Computed values

alpha-alumina by r2SCAN meta-GGA (remark: without LO-TO splitting) → highest phonon wavenumber at q = 0 (without LO–TO splitting) 758 cm⁻¹; vs measured: highest zone-centre phonon 751 cm⁻¹ (corundum, ceramic, Raman backscattering)
CaO$_{2}$ (calcium peroxide) (Pa$\bar{3}$) by r2SCAN meta-GGA → computed VBM–CBM gap 4.1 eV
NaLuF$_{4}$ (sodium lutetium fluoride) (P3), temperature: 300 by Boltzmann equation in r²SCAN → average κ$_{L}$ (r2SCAN, 300 K) 2.21 W/(m K), worst-direction phonon thermal conductivity k$_{ph}$ at 300 K (Boltzmann transport, r2SCAN) 1.99 W/(m K), ratio of κ$_{L}$ in the most conductive direction to that in the least conductive at 300 K (Boltzmann transport, r²SCAN) 1.33, mean fractional phonon linewidth ⟨Γ/ω⟩ at T = 300 K from r²SCAN 3.8 %
In$_{2}$GeS (I$\bar{4}$2d), temperature: 300 by Boltzmann equation in r²SCAN → isotropic average of the lattice thermal conductivity tensor at 300 K (Boltzmann transport, r2SCAN meta-GGA) 8.00 W/(m K), worst-direction phonon thermal conductivity k$_{ph}$ at 300 K (Boltzmann transport, r2SCAN) 7.78 W/(m K), ratio of κ$_{L}$ in the most conductive direction to that in the least conductive at 300 K (Boltzmann transport, r²SCAN) 1.04, average frequency-normalised phonon linewidth at 300 K (Boltzmann transport, r2SCAN) 1.02 %, fractional contribution of intermode tunnelling to κ$_{ph}$ at T = 300 K from the phonon Boltzmann equation in r2SCAN 1.54 %
delafossite copper aluminum oxide (R$\bar{3}$m), temperature: 300 by r2SCAN meta-GGA → highest principal lattice thermal conductivity (LTC) at 300 K from an r2SCAN phonon BTE calculation 75.89 W/(m K), κ$_{L}$ (avg., isotopically pure, 300 K, r2SCAN-BTE) 63.84 W/(m K), four-phonon scattering fraction for heat-carrying modes at 300 K from the Boltzmann transport equation with r2SCAN 8.9 %, phonon mean-free-path at a normalised accumulated thermal conductivity of 0.5 at 300 K (Peierls–Boltzmann equation, r²SCAN) 83.6 nm, r2SCAN-BTE κ$_{l}$ ∥ a at 300 K 56.45 W/(m K), lattice thermal cond. κ$_{latt}$ ∥ b (T = 300 K, r2SCAN, Boltzmann eq.) 56.45 W/(m K); vs measured: thermal conductivity 3.5 W/(m K) (delafossite, 298 K, bulk material)
YBeTaO$_{5}$ (C2/c) by r²SCANh (remark: without LO-TO splitting) → highest phonon wavenumber at q = 0 (without LO–TO splitting) 946 cm⁻¹
La$_{4}$Ti$_{3}$O$_{12}$(0001) slab (R$\bar{3}$) by r2SCAN meta-GGA → surface formation energy 0.9 J m⁻²
ScNb$_{3}$O$_{6}$ (R32) by r2SCAN meta-GGA → bulk modulus 176 GPa
ZrNbCN (P4/nmm) by r2SCAN meta-GGA → ρ 7.41 g/cm3, ΔE vs. competing phases 17 meV atom⁻¹, cohesive energy 7.40 eV per atom, density of states at the Fermi level 0.35 per eV per atom
Nd(OH)2F (P21/m), (10-1) surface by r²SCAN+rVV10 (remark: 4f levels left out) → ionization potential (IP) 6.7 eV
wurtzite ZnS (P63mc) by HSE06 hybrid DFT → computed E$_{g}$ (direct) 3.44 eV; vs measured: band gap 3.91 eV (2H, 2 K, gap at Gamma)
Al$_{10}$As$_{4}$S$_{9}$ (R3) by r²SCAN+rVV10 → net magnetic moment μ 0.0 Bohr magnetons per atom
(BF$_{3}$)(CF$_{4}$)$_{2}$(SeF$_{4}$) (P1), (110) face by r²SCAN+D4 → surface formation energy 0.1 J m⁻²
PdPtSi(10$\bar{1}$1) slab (P$\bar{6}$2m) by r2SCAN meta-GGA → workfunction 4.8 eV
Ba11InSb2As7 (Iba2) by r²SCAN+rVV10 → bulk modulus 33 GPa
MnGe(BO$_{3}$)$_{2}$ (R$\bar{3}$) by Slack's formula on r²SCAN+U's elastic constants → Slack-model lattice thermal conductivity κ$_{L}$ at 300 K 13.0 W/(m K)
ZnMn$_{2}$O$_{3}$ (Imm2) by r²SCAN+U → largest site-resolved magnetic moment 3.99 Bohr magnetons, magnetization 0.00 T, FM stabilisation energy against the most favourable competing order -125 meV per magnetic atom
Lu$_{3}$ZrN$_{4}$ (C2/m) by r2SCAN meta-GGA → rms Fermi velocity 8.05 10⁵ m/s, plasma frequency ω$_{p}$ along a 4.68 eV, Drude plasma frequency for E ∥ b 4.72 eV, c-axis plasma frequency 3.75 eV
Cs$_{2}$Tl$_{2}$PdSn$_{2}$Te$_{9}$ (P4$_{2}$/mcm) by r²SCAN+rVV10 → ρ 6.39 g/cm3, ΔE vs. competing phases 24 meV atom⁻¹, cohesive energy 3.01 eV per atom
BeSiS$_{3}$ (C222$_{1}$) by HSE06 hybrid DFT → computed VBM–CBM gap 3.7 eV
Si$_{2}$Se$_{3}$ (P$\bar{3}$1m) by HSE06 with spin-orbit coupling → ΔE$_{g}$ (smallest vertical gap minus band gap, HSE06 with SOC) 0.25 eV, HSE06 energy gap without minus with spin-orbit interaction 0.06 eV
MgNiO$_{2}$ (R$\bar{3}$m), temperature: 300 by r²SCAN+U → four-phonon contribution to the total scattering rate of heat-carrying phonons at 300 K (BTE, r2SCAN+U) 5.7 %, phonon mean free path at 50% cumulative lattice thermal conductivity at 300 K (BTE, r2SCAN+U) 31.2 nm, enhancement of lattice thermal conductivity by isotopic purification at 300 K (r2SCAN+U) 5.4 %
LiMg$_{2}$InSb$_{4}$ (Pc), temperature: 600, bands: hse06, carriers: holes, doping: 19 by AMSET without the carriers' screening of phonons (r²SCAN's bands fitted to HSE06's, with spin-orbit coupling) → AMSET thermopower at 600 K for 10¹⁹ cm⁻³ hole doping 354 uV/K, maximum p-type power factor at 600 K from AMSET 14.1 μW/(cm K²), peak thermoelectric power factor (PF) for holes along the most favorable axis calculated with AMSET at 600 K 17.4 μW/(cm K²), thermoelectric power factor (PF) anisotropy ratio, best/worst axis, with hole doping optimized for the best axis (AMSET, T = 600 K) 2.0, figure of merit zT at 600 K and optimal hole doping, using an assumed value of κ$_{l}$ 0.58
Gd$_{2}$CF$_{2}$ (P$\bar{3}$m1) by HSE06 hybrid DFT → computed E$_{g}$ (direct) 1.88 eV